First-principles data

| Crystal | Symmetry | System | Functional | Remark | Result | measured |
|---|---|---|---|---|---|---|
| Na2MgH4 | I4/mmm | - | HSE06 hybrid DFT | - | calculated band gap 4.56 eV | - |
| Ba3Ta5O15 | P4/mbm | - | r2SCAN meta-GGA | - | density 8.13 g/cm³; energy above competing phases -4 meV/atom; cohesive energy 7.11 eV/atom; states at Fermi level 0.10 per eV per atom | - |
| Cu5FeO8 | P-1 | - | r²SCAN+U | - | volume 11.0 Å³ per atom | - |
| α-ZnP2 | - | - | r2SCAN meta-GGA | - | volume 19.6 Å³ per atom | volume 19.99 Å³/atom (diffraction) |
| Cu2InSe2S | Cmc2_1 | (010) slab | r2SCAN meta-GGA | - | surface energy 0.41 J/m² | - |
| Fe5Ga3Ge2 | Cmcm | - | r2SCAN meta-GGA | - | net moment 0.00 μB per atom | - |
| MnIn4 | Im-3m | (100) slab | r2SCAN meta-GGA | - | work function 3.78 eV | - |
| AgBi5Nb4O18 | Cm | - | r²SCAN+rVV10 | - | net moment 0.00 μB per atom | - |
| Ti5Pb3 | Cmcm | - | r2SCAN meta-GGA | - | density 8.93 g/cm³; energy above competing phases 42 meV/atom; cohesive energy 4.09 eV/atom; states at Fermi level 0.65 per eV per atom | - |
| Rb2Cu9CdV6O26 | Pm | - | r²SCAN+U | - | energy of formation -1.70 eV per atom | - |
| ScAsTe | Pnma | - | HSE06 hybrid DFT | - | calculated band gap 0.51 eV | - |
| Ca5(BO3)3Cl | C2221 | - | PBE0 | - | volume 12.8 Å³ per atom | - |
| Ag2MgSiSe4 | I-4 | - | r²SCAN+rVV10 | without LO-TO splitting | top optical phonon 402 cm⁻¹ | - |
| rock salt BaS | - | (100) slab | r2SCAN meta-GGA | - | ionization potential 4.41 eV | BaS (cubic, Fm-3m): ionisation energy 4.9 eV (298 K, photoelectric threshold) |
| Sr2Ti3O8 | C2/m | - | HSE06 hybrid DFT | - | calculated least direct gap 4.67 eV; calculated band gap with spin-orbit coupling 4.49 eV | - |
| MgNi2F6 | P4_2/mnm | - | r²SCAN+U | - | largest altermagnetic splitting 0.39 eV; mean altermagnetic splitting 0.050 eV; lead of the best altermagnetic order over the best other 0.1 meV per magnetic atom | - |
| Ag2HfTeO6 | R3 | (0001) surface | r2SCAN meta-GGA | - | surface energy 0.32 J/m² | - |
| CdSbP | C2 | (13-1) slab | r²SCAN+rVV10 | perhaps lowered by a distortion | surface energy 0.63 J/m² | - |
| CeMn2Si2 | I4/mmm | - | r2SCAN meta-GGA | the magnetic order is undecided | net moment 0.21 μB per atom | - |
| wurtzite CdTe | - | - | r2SCAN meta-GGA | - | volume 35.3 Å³ per atom | CdTe (F-43m): volume 34.01 Å³/atom (diffraction) |
| Zr4Co2In4Pb | P2/m | - | r2SCAN meta-GGA | - | shear modulus 57 GPa; Young's modulus 142 GPa | - |
| Hf2NbAl | Fm-3m | (100) slab | r2SCAN meta-GGA | - | surface energy 2.06 J/m² | - |
| Li2Ti6O13 | C2/m | - | r2SCAN meta-GGA | - | energy of formation -3.19 eV per atom | - |
| BaZnPF | P4/nmm | - | r2SCAN meta-GGA | - | density 5.15 g/cm³; energy above competing phases -14 meV/atom; cohesive energy 4.05 eV/atom | - |
| Sc3CO2 | C2/m | - | r2SCAN meta-GGA | - | volume 11.6 Å³ per atom | - |
| ZrCd7 | Fm-3m | - | r2SCAN meta-GGA | - | volume 21.6 Å³ per atom | - |
| LaB3O6 | C2/c | (10-1) surface | r2SCAN meta-GGA | - | surface energy 0.50 J/m² | - |
| sigma-Ta2Al | P42/mnm | - | PBEsol+DMFT at 600 K with a fixed double counting, paramagnetic | - | paramagnet's gap by DMFT 0.0 eV; mass enhancement by DMFT 1.07; electronic heat capacity coefficient γ by DMFT, per formula unit 4.6 mJ/(mol K²); largest instantaneous local moment along one axis by DMFT 1.69 μB; paramagnet's largest lasting local moment along one axis by DMFT 0.09 μB | band gap 0 eV (metallic, no gap) |
| alpha-LiAlH4 | P21/c | - | r2SCAN meta-GGA | - | energy of formation -0.20 eV per atom | formation enthalpy -120 kJ/mol (298 K, thermochemical tables) |
| Ca2LaSnSi | Cmcm | without spin polarization | r²SCAN+rVV10 | - | density 4.32 g/cm³; cohesive energy 4.00 eV/atom; states at Fermi level 0.576 per eV per atom | - |
| Lu2MnSn2 | P4/mbm | - | r2SCAN meta-GGA | - | density 8.96 g/cm³; energy above competing phases 59 meV/atom; cohesive energy 4.19 eV/atom; states at Fermi level 0.42 per eV per atom | - |
| Dy3Co6Sn5 | Immm | - | r2SCAN meta-GGA | - | density 9.21 g/cm³; energy above competing phases 55 meV/atom; states at Fermi level 0.61 per eV per atom | - |